First-principles data

hexagonal InGaO3
functional: PBEsol
length of lattice vector a: 3.329 Å
lattice parameter c: 12.06 Å
mass per unit volume: 6.672 g/cm^3
average nearest-neighbour interatomic distance: 1.992 Å
shortest O nearest-neighbour distance: 1.922 Å
maximum first-shell bond length around oxygen: 2.192 Å
measured: a = 3.31, c = 12.039 Å (diffraction)